DFT results

* ordered InP0.5Sb0.5 (No. 1), neutral Sb monovacancy (VSb) (site 1 of 2), 36-atom host supercell, chemical potentials taken from the elemental phases: r²SCAN ΔEf 2.63 eV
* Ta7Rh6 (No. 166): GGA-PBEsol enthalpy of formation -0.43 eV per atom
* AgInTe2 (No. 122), Rh replacing Ag (RhAg), 1-in-10 replacement: GGA-PBEsol (remark: doubtful) energy of substitution 1.12 eV
* IrRh2In3, (010) film, about 13 Å thick ({110} on the underlying cubic axes), with Ga for the outermost In: SG4 work function Φ 4.68 eV
* HfCuGe2 (No. 129): vdW-DF-cx calculated E_gap 0.00 eV; vs expt.: band gap 0 eV (a metal, no gap)
* Heusler TiPd2Al (Fm-3m), (110) surface, 15.3 Å film: GGA-PBEsol surface energy γ 1.66 J m⁻²
* ordered AlAs0.25Sb0.75 (No. 121), neutral Sb monovacancy (VSb) (site 2 of 3), simulation box of 32 atoms: r²SCAN calculated occupied-unoccupied gap 0.000 eV
* Pt2CuS4 (P2/m): r2SCAN+SOC calculated maximum gap around the Fermi energy 0.320 eV, calculated occupied-unoccupied gap 0.320 eV
* TiVMoCo (F-43m), (110) surface, 4.2 Å film: LDA (remark: doubtful: it includes the strain energy of another functional's geometry) surface energy γ 2.74 J m⁻²
* CoPt2Pd (No. 123), (110)-oriented surface, thickness t = 5.7 Å: GGA-PBEsol work function Φ 5.33 eV
* Ti2TaRu6Al3 (P-3m1), neutral Ru vacancy (next to 4 Al and 4 Ti), 36-atom cell, from the pure elements: GGA-PBEsol ΔEf 2.50 eV
* Pb5CdS6 (No. 12): MACE-MPA-0 (machine-learned potential) atomic volume 26.2 Å3/atom